DFT results

trigonal LiIrSe2 (#164), with the lattice vectors of LiIrS2; DFT-LDA; theoretical lowest direct bandgap 0.797 eV
trigonal Mg2CdZn3O6 (#156); mTASK; theoretical lowest direct bandgap 2.673 eV
orthorhombic CaIn2O4 (#63), +1.5% (100) biaxial strain; r2SCAN+D4; theoretical lowest direct bandgap 2.351 eV; vs experimental value: unstrained CaIn2O4 (Pnma): band gap 3.2 eV (powder, approximate, RuO2-loaded photocatalyst)
trigonal HgCl2 (#156); HSE06 hybrid DFT; theoretical lowest direct bandgap 3.338 eV; vs experimental value: HgCl2 (Pnma): band gap 4.4 eV
delafossite CuGaO2, +0.5% (10-10) biaxial strain; DFT (PBEsol); theoretical lowest direct bandgap 1.599 eV; vs experimental value: unstrained CuGaO2 (Pna21): band gap 1.47 eV (powder, diffuse reflectance absorption edge)
tetragonal Ba2ZrPbO6 (#87); vdW-DF-cx; theoretical lowest direct bandgap 1.719 eV
9R-BaSiO3, [1-100] axis strained uniaxially by -3%; HSE06 hybrid DFT; theoretical lowest direct bandgap 5.790 eV
tetragonal B2NP (#115), under 4 GPa; DFT (PBEsol); theoretical lowest direct bandgap 0.246 eV
antiperovskite Mg3NSb, -0.8% (001) biaxial strain; vdW-DF-cx; theoretical lowest direct bandgap 1.001 eV; vs experimental value: Mg3NSb (Pm-3m): smallest direct gap 1.3 eV (film, 295 K, optical absorption onset)
half-Heusler TiPtGe; DFT-LDA; theoretical lowest direct bandgap 1.793 eV
monoclinic Na2Sc2S3Te (#5); TASK; theoretical lowest direct bandgap 3.426 eV
tetragonal HgPbS2 (#115), under 1.5 GPa; HSE06 hybrid DFT; theoretical lowest direct bandgap 1.641 eV